Calculated properties

According to GAM, AgPd4Sn in F-43m has a volume of 18.3 Å³ per atom.

At the HSE06 level, the point defect C_O (4-fold site) in bridgmanite (MgSiO3) (site fraction 1/24) shows a substitution energy of 8.95 eV.

At the HSE03 level, CoRh2Se3S in R-3m (remark: doubtful: it includes the strain energy of another functional's geometry) shows an energy of mixing from CoRh2S4 and CoRh2Se4 in the Fd-3m structure of 7.269 meV/atom.

According to PET-OMat-S+D3(BJ) (machine-learned potential), Mg2VI6 in P-31m has a bulk modulus of 18 GPa.

According to SG4, CaCdGe in P4/nmm has a density of states within about 0.4 eV of the Fermi level of 0.278 states/eV per atom.

According to r2SCAN, Sc2GaAlO6 in R-3 has a bulk modulus of 171 GPa.

According to PBEsol+U, CoP2O7 in C2 has a largest spin moment on one atom of 3.351 μB.

According to MVS, the point defect Li_i^{×} in BaOsTeO6 in P312 (27 atoms/cell) has a net spin moment of the cell of 5.007 μB and a largest spin moment on one atom of 1.349 μB.

At the r2SCAN level, TiSe2 in R-3m shows a calculated band gap of 0.00 eV. In the lab, TiSe2 (1T, normal state (1x1x1), P-3m1) shows a band gap of 0.08 eV (300 K, ARPES).

According to PBEsol, the point defect Se_Al in ScAlO3 perovskite in Pnma (site fraction 1/8) has a calculated gap between filled and empty levels of 0.375 eV.

According to PBEsol, ScGaAl in Pnma has an elastic Debye temperature of 440.2 K.

According to r2SCAN, ZrNb4VIr2 in P-4m2 has a density of 11.02 g/cm³, a mean distance to the nearest neighbour of 2.630 Å, a lattice constant a of 5.141 Å, a lattice constant c of 5.119 Å, a mean distance from Nb to its 14 nearest neighbours of 2.983 Å and a mean distance from V to its 14 nearest neighbours of 2.978 Å.

At the PET-OMAD-S (machine-learned potential) level, Cu2Ta3NbSb6 in Fmm2 shows a transverse speed of sound in a polycrystal of 2.619 km/s and an elastic Debye temperature of 323.7 K.

At the TM level, the point defect Na_Ta (site 2 of 2) in 6R-TaS2 in R3m (site fraction 1/8) shows a density of states within about 0.4 eV of the Fermi level of 0.482 states/eV per atom.

At the PBEsol level, NiWO4 in P2/c (remark: not the ground state) shows a largest spin moment on one atom of 1.499 μB. In the lab, NiWO4 (P2/c) shows an ordered moment of 2.25 μB (single crystal, for Ni, single-crystal neutron diffraction).

According to r2SCAN, the point defect Gd_Y in YSc2Pd4In in R-3m (site fraction 1/4) has a density of states within about 0.4 eV of the Fermi level of 0.562 states/eV per atom, a spin polarisation near the Fermi level of 0.39 %, a net spin moment of the cell of 7.457 μB and a largest spin moment on one atom of 7.105 μB.